Simulation summary

Ga5Al2As7 (Imm2), neutral As-on-Ga antisite defect (site 3 of 3), 28-atom cell / HISS / calculated max. energy gap near E_F: 0.800 eV / calculated ε(lowest unoccupied) − ε(highest occupied): 0.800 eV
In2Ga4PAs5 (Cm), Pb substituting for In (next to 2 As and 2 P), 1 in 6 / r²SCAN / calculated max. energy gap near E_F: 0.242 eV / calculated ε(lowest unoccupied) − ε(highest occupied): 0.000 eV
WO3 (P4/nmm) / DSH / calculated max. energy gap near E_F: 2.389 eV / calculated ε(lowest unoccupied) − ε(highest occupied): 2.389 eV; vs experiment: WO3 (P21/c): band gap 2.7 eV (indirect)
ScSH (P-6m2) / r²SCAN / calculated max. energy gap near E_F: 1.227 eV / calculated ε(lowest unoccupied) − ε(highest occupied): 1.227 eV
Mg3In2SnO8 (Cm), neutral O-site vacancy (site 5 of 8), 28-atom cell / GGA-PBEsol (remark: doubtful) / calculated max. energy gap near E_F: 0.521 eV
beta-HgS / HSE / calculated max. energy gap near E_F: 0.430 eV / calculated ε(lowest unoccupied) − ε(highest occupied): 0.430 eV; vs experiment: HgS (F-43m): optical gap 0.54 eV (film, absorption edge from transmission and reflection)
Sc3InAl2N6 (Pmmm), neutral native N interstitial, 48-atom cell / r2SCAN0 / calculated max. energy gap near E_F: 2.545 eV / calculated ε(lowest unoccupied) − ε(highest occupied): 2.545 eV / net spin magnetisation per cell: 1 Bohr magnetons / largest local magnetic moment (spin contribution): 0.239 Bohr magnetons
Pb3SnSe4 (Pmn2_1), Pb-site Ge (site 1 of 2), 1 in 12 / HISS / calculated max. energy gap near E_F: 0.300 eV / calculated ε(lowest unoccupied) − ε(highest occupied): 0.300 eV
Pb4S2SeTe (P4mm) / HSE / calculated max. energy gap near E_F: 0.775 eV / calculated ε(lowest unoccupied) − ε(highest occupied): 0.775 eV
ordered Cd0.25Zn0.75Se0.5Te0.5 (Amm2) / HSE / calculated max. energy gap near E_F: 1.551 eV / calculated ε(lowest unoccupied) − ε(highest occupied): 1.551 eV
ordered In0.5Ga0.5BN2 (I-42m), neutral In-site vacancy, 32-atom cell / HSE / calculated max. energy gap near E_F: 0.701 eV / calculated ε(lowest unoccupied) − ε(highest occupied): 0.000 eV / net spin magnetisation per cell: 3 Bohr magnetons / largest local magnetic moment (spin contribution): 0.524 Bohr magnetons
La2ZnVO6 (R-3) / M05-2X (remark: doubtful) / calculated max. energy gap near E_F: 7.470 eV
rhombohedral BiAlO3 (R3c) / HSE / calculated max. energy gap near E_F: 4.151 eV / calculated ε(lowest unoccupied) − ε(highest occupied): 4.151 eV
Sn5O6 (P2_1/c), O-site Se (site 2 of 3), 1 in 24 / r²SCAN / calculated max. energy gap near E_F: 1.869 eV / calculated ε(lowest unoccupied) − ε(highest occupied): 1.869 eV
MgGa2SnN4 (Pm), N-site P (next to 3 Ga and 1 Mg), 1 in 16 / HSE / calculated max. energy gap near E_F: 1.871 eV / calculated ε(lowest unoccupied) − ε(highest occupied): 1.871 eV
HfGeO4 (I41/a), Cu substituting for Hf, 1 in 8 / mBJ / calculated max. energy gap near E_F: 4.400 eV / calculated ε(lowest unoccupied) − ε(highest occupied): 0.020 eV